Calculated properties

* nevskite (BiSe) (space group P-3m1), -1.5% uniaxial strain along [1-100]: GFN1-xTB (tight binding) E_strain 0.967 meV/atom, uniaxial stress (tension positive) -0.765 GPa
* MnCu4Al5 (space group P4/mmm), -2.25% biaxial strain in the (100) plane, other dimensions held: PBEsol average distance from each atom to its closest neighbor 2.493 angstrom, minimum distance from Cu to its nearest neighbors 2.504 angstrom, maximum first-shell bond length around copper 2.966 angstrom
* InSc4N5 (space group No. 87), (001)-plane biaxial strain: +0.75%: optB88-vdW me* 0.56 m_e
* W2MoNi (space group Fm-3m), on the lattice of Ti2MoNi: r2SCAN average distance from each atom to its closest neighbor 2.655 angstrom, average distance from the W site to its 8 nearest neighbors 2.655 angstrom
* Zr2Ti2C3 (space group No. 12): r2SCAN volume per atom 13 A^3/atom
* stannite Cu2HgGeS4 (space group I-42m), +1% uniaxial strain along [100]: PBEsol volume per atom 19 A^3/atom; vs expt.: unstrained Cu2HgGeS4 (I-42m): volume = 19.84 Å³/atom (diffraction)
* C6H4N2O4 (space group P21/c), at 3 GPa: HSE06+D3 me* 2.02 m_e
* Sn3Ge3Si2 (space group R3m): GFN1-xTB (tight binding) volume per atom 27 A^3/atom